Calculated properties

| compound | space group | system | theory | result | measured |
|---|---|---|---|---|---|
| wolframite-type NiMoO<sub>4</sub> | P2/c | - | PBEsol+SOC | maximum local spin moment 1.487 Bohr magnetons; magnitude of the largest atomic orbital magnetic moment 0.147 Bohr magnetons | NiMoO4 (C2/m): ordered moment = 1.62 μB (for Ni, 1.5 K, neutron powder diffraction) |
| full-Heusler Ba<sub>2</sub>AuSb | - | neutral gold antisite on the antimony site, 32-atom cell | PBEsol+D3(BJ) | maximum local spin moment 0.046 Bohr magnetons | - |
| RbGdO<sub>2</sub> | R-3m | (11-20) facet, 7.0 Å film | DFT-HSE06 | maximum local spin moment 6.905 Bohr magnetons | - |
| Co<sub>3</sub>Se<sub>4</sub>O<sub>10</sub>Cl<sub>2</sub> | C2/m | - | DFT-r2SCAN | maximum local spin moment 2.638 Bohr magnetons | - |
| AmOCl | P4/nmm | (101) surface, 13.6 Å film | DFT-r2SCAN | maximum local spin moment 5.466 Bohr magnetons | - |
| Cu<sub>2</sub>ZnSnO<sub>4</sub> | Pmm2 | - | HSE12s | maximum local spin moment 0.798 Bohr magnetons | - |
| TiVN | P3m1 | (11-20) facet, 7.2 Å film | DFT-HSE06 | maximum local spin moment 1.523 Bohr magnetons | - |
| SrVZnF6 | P312 | - | DFT-r2SCAN | maximum local spin moment 2.430 Bohr magnetons | - |